First-principles data

Al2SeS [R3m]; LDA; E<sub>f</sub> -0.81 eV per atom
rock-salt titanium nitride [Fm-3m], hafnium substituting for titanium, 1 in 16; LAK; DOS within ~0.4 eV of E<sub>F</sub> 0.392 states/eV per atom
ZrO2 [P42/nmc], (100) surface, 3.6 Å film; PBEsol; conduction band minimum below the vacuum level 2.61 eV [experiment: ZrO2 (phase not stated): electron affinity = 2.5 eV]
SnZrS<sub>2</sub>Se<sub>2</sub> [P3m1], gallium substituting for tin, 1 in 4; r2SCAN+D3(BJ); lattice parameter along the a axis 3.688 Å; unit-cell edge length c 12.15 Å; average nearest-neighbor distance at the 6-coordinate dopant site 2.568 Å; atomic volume change ΔΩ/Ω<sub>0</sub> -1.986 %
RhAl3 [P-6m2]; PBEsol; volume 15.1 A^3/atom
NbAs<sub>2</sub> (niobium diarsenide) [C2/m]; PBEsol; lattice parameter along the a axis 9.338 Å; unit-cell edge length b 3.363 Å; unit-cell edge length c 7.772 Å; lattice parameter β (conventional cell) 119.4 ° [experiment: a = 9.356, b = 3.383, c = 7.797 Å (powder X-ray diffraction, on the paper's own axes)]
α-cristobalite silica(001) surface [P4<sub>1</sub>2<sub>1</sub>2], 10.6 Å film; HSE06@PBE; computed band gap 5.54 eV [experiment: bulk SiO2 (phase not stated): band gap = 9.0 eV (indirect)]
cubic titanium disulfide(001) surface, 9.6 Å film; PBE; surface formation energy 0.35 J/m²